{"compound": "Rb2CuVS4", "space_group": "F222, #22", "method": "r²SCAN+rVV10", "net magnetization [μB/atom]": 0.0}
{"compound": "ZnBeTe2", "space_group": "I-42d, #122", "method": "HSEsol", "calculated minimum direct energy gap [eV]": 2.69, "D_calc [g/cm^3]": 5.53, "formation energy ΔEcp relative to the most competing phases [meV/atom]": 8}
{"compound": "Bi2RuOsO8", "space_group": "P-1, #2", "method": "DFT-r2SCAN", "net magnetization [μB/atom]": 0.0}
{"compound": "Ba2Fe5O10", "space_group": "P1, #1", "method": "r²SCAN+U", "net magnetization [μB/atom]": 0.2}
{"compound": "GdIr2Sn", "space_group": "Fm-3m, #225", "method": "DFT-PBE", "net magnetization [μB/atom]": 1.6}
{"compound": "PtBrCl", "space_group": "P-1, #2", "method": "r²SCAN+rVV10", "D_calc [g/cm^3]": 6.84, "formation energy ΔEcp relative to the most competing phases [meV/atom]": 61, "E_coh per atom [eV atom⁻¹]": 3.36}
{"compound": "WTeSe", "space_group": "Pm, #6", "method": "r²SCAN+rVV10", "formation energy per atom [eV atom⁻¹]": -0.3}
{"compound": "LiSr4B3N6", "space_group": "Im-3m, #229", "method": "DFT-HSE06", "calculated minimum direct energy gap [eV]": 4.16}
{"compound": "FeZrF6", "space_group": "P-1, #2", "method": "r²SCAN+U", "calculated band-gap energy [eV]": 3.2}
{"compound": "Ta2NiTe2", "space_group": "C2/m, #12", "method": "r²SCAN+rVV10", "atomic volume [Å^3/atom]": 23}
{"compound": "Fe2O3", "space_group": "P-31c, #163", "method": "r²SCAN+U", "atomic volume [Å^3/atom]": 10, "lab value": "Fe2O3 (R-3c): volume = 10.06 Å³/atom (diffraction)"}
{"compound": "NbTe2I2", "space_group": "P-1, #2", "system": "no spin", "method": "r²SCAN+rVV10", "formation energy per atom [eV atom⁻¹]": -0.5}
{"compound": "UO3", "space_group": "P63/mmc, #194", "method": "r²SCAN+rVV10", "formation energy per atom [eV atom⁻¹]": -2.7, "lab value": "UO3 (δ, Pm-3m): formation enthalpy = -290 kcal/mol, or -3.14 eV/atom (298 K, solution calorimetry)"}
{"compound": "SrLaFeO4", "space_group": "P4/nmm, #129", "method": "r²SCAN+U", "formation energy per atom [eV atom⁻¹]": -2.9}
{"compound": "Cs2CaNiCl6", "space_group": "P-6m2", "method": "DFT-r2SCAN", "net magnetization [μB/atom]": 0.0}
{"compound": "Zn2AlSn5", "space_group": "P-1", "method": "DFT-r2SCAN", "atomic volume [Å^3/atom]": 28}